First-principles data

LuRu3B (Pm-3m), on the lattice of HfRu3B by HSE06 → lowest optical phonon at the zone centre (negative if imaginary) 123.6 cm⁻¹
Li5PS (P4/mmm) by PBEsol → lowest optical phonon at the zone centre (negative if imaginary) 166.3 cm⁻¹, mean electronic relative permittivity 5.836, mean lattice thermal conductivity at 300 K 3.815 W/(m K), lattice thermal conductivity across the c axis at 300 K 3.736 W/(m K), lattice thermal conductivity along the c axis at 300 K 3.975 W/(m K), mean lattice thermal conductivity at 300 K with a single isotope of each element 3.860 W/(m K)
AsNO (I212121), on the lattice of PNO by revM11 → calculated band gap 9.83 eV
FeSi (Pm-3m), +2% biaxial strain in the (111) plane by rev-vdW-DF2 → density of states within about 0.2 eV of the Fermi level 0.347 states/eV per atom, energy relative to the unstrained cell 8.369 meV/atom, mean in-plane stress, positive in tension 6.609 GPa
NbMo4Si (Amm2), +1% uniaxial strain along [001] by BEEF-vdW → density of states within about 0.2 eV of the Fermi level 0.854 states/eV per atom, energy relative to the unstrained cell 0.956 meV/atom, uniaxial stress, positive in tension 2.118 GPa
LiCdAlTe3 (Cm) by GAM (remark: without LO-TO splitting) → top optical phonon 308 cm-1
TaCo2In (Fm-3m) by HSE06 → volume 14.7 Å³/atom
Co10TiAl (Imm2) by PET-OMat-S (machine-learned potential) → volume 11.3 Å³/atom
Ge2STe (R3m) by r2SCAN+rVV10 (remark: without LO-TO splitting) → top optical phonon 231 cm-1
ZrV2B6 (P6/mmm), on the lattice of NbV2B6 by PBEsol → resistivity from phonons at 300 K (in the basal plane) 8.410 μΩ cm, resistivity from phonons at 300 K (along c) 6.825 μΩ cm, electron-phonon coupling constant λ 0.250, electrons' mean free path at 300 K 13.05 nm
TaNbPt2 (C2/m), +2.4% biaxial strain in the (001) plane, other dimensions held by PBEsol → lowest optical phonon at the zone centre (negative if imaginary) 63.26 cm⁻¹
Ag2GeS2Te (Cmc2_1), +4.5% shear strain between [010] and [001] by HISS → lowest optical phonon at the zone centre (negative if imaginary) 32.18 cm⁻¹
MoTiSi3C5 (P3m1) by PET-OMat-S (machine-learned potential) → lowest optical phonon at the zone centre (negative if imaginary) 75.89 cm⁻¹
Sr2Sb2O2S3 (C2/m) by MACE-MPA-0 (machine-learned potential) → lowest optical phonon at the zone centre (negative if imaginary) -61.28 cm⁻¹
TiPtS2Se2 (P3m1) by rVV10 → volume 21.2 Å³/atom
HfZr3Br8 (R3m) by DD-PBE0 → calculated band gap 1.13 eV
Sr4SnTe5 (R-3m) by HSE06 → volume 36.6 Å³/atom
NaCa2SbO (P4/mmm) by WC → volume 20.9 Å³/atom
ScInGaAl (Pmmm) by HSE06 (remark: doubtful) → mean Fermi velocity 6.234 10⁵ m/s
Nb3WO8 (Pm-3m), +2.4% uniaxial strain along [111] by r2SCAN-L → density of states within about 0.4 eV of the Fermi level 1.153 states/eV per atom, energy relative to the unstrained cell 2.470 meV/atom, uniaxial stress, positive in tension 3.917 GPa
AgAlS2 (P-4m2) by r2SCAN+SOC → calculated smallest direct gap 2.063 eV; vs experimental value: AgAlS2 (I-42d): band gap = 3.19 eV (single crystal, 300 K, thermoreflectance)
CdZn3W4O16 (P2) by PBEsol (remark: doubtful) → hole mass (harmonic mean over directions) 1.101 m_e
TeSeO4 (C222_1) by PBEsol → shear modulus (Hill average) 17.49 GPa, Young's modulus (Hill average) 44.96 GPa, highest zone-centre vibration of the computed cell 770.7 cm⁻¹, Poisson's ratio (Hill average) 0.285, longitudinal speed of sound in a polycrystal 3.316 km/s, transverse speed of sound in a polycrystal 1.818 km/s
YHf2B6 (P6/mmm) by PBEsol → density of states within about 0.2 eV of the Fermi level 0.163 states/eV per atom, shear modulus (Hill average) 222.8 GPa, Young's modulus (Hill average) 505.2 GPa, elastic constant C11 543.7 GPa, elastic constant C12 51.79 GPa, elastic constant C13 116.1 GPa